Computed values

Compound  Symmetry  System  Method  Remark  Result  lab value
BaAgNiP2  I-4m2  -  PBEsol  -  ΔE_f -0.49 eV atom⁻¹  -
Rb2KAsF6  Fm-3m  +1.5% shear strain between [001] and [110]  PBEsol  doubtful  hole effective mass m_h* harmonically averaged over directions 1.892 mₑ  -
19H-SiC  P3m1  -  HSE06  -  computed band gap E_g 2.87 eV  SiC (6H, P63mc): band gap 3.0 eV (UV-Vis-NIR transmission)
Ca2SnSb  Amm2  +0.8% biaxial strain in the (010) plane  PBEsol  -  unit-cell parameter a 4.256 Å; b-axis length 4.678 Å; unit-cell edge length c 11.74 Å; density 4.555 g/cm3; ⟨d_NN⟩ 3.114 Å; minimum distance from Ca to its nearest neighbors 3.200 Å  -
In4PAs3  I-42m  -  PET-OMat-S (machine-learned potential)  -  ΔE_f -0.23 eV atom⁻¹  -
NaLaRu2O6  Imm2  -  r2SCAN  -  unit-cell parameter a 5.483 Å; b-axis length 7.707 Å; unit-cell edge length c 5.540 Å; density 6.525 g/cm3; ⟨d_NN⟩ 2.056 Å  -
LaPt2B  P6222  -  PBE  -  ΔE_f -0.93 eV atom⁻¹  -
Ag2PbP2O7  P-1  -3% uniaxial strain along [100]  PBEsol  -  distance from oxygen to the furthest atom in its first coordination sphere 1.635 Å  -
Li2PdIn  F-43m  +2.25% uniaxial strain along [111], other dimensions held  PBE  -  electronic density of states near the Fermi level (within about 0.2 eV) 0.375 states/eV per atom; Fermi-surface average of v_F 8.784 10⁵ m/s  -
WMoO6  P4/nmm  -  HSE06@PBE  -  computed band gap E_g 1.79 eV  -
GaBAsSb  P3m1  -  AM05  doubtful: the cell is unstable against strain in DFT  elastic tensor component C11 127.2 GPa; elastic tensor component C12 55.61 GPa; elastic tensor component C13 39.16 GPa; elastic tensor component C33 70.90 GPa; elastic tensor component C44 -17.74 GPa  -
V4CN3  P3m1  at 4.5 GPa  r2SCAN  -  volume change -1.948 %  -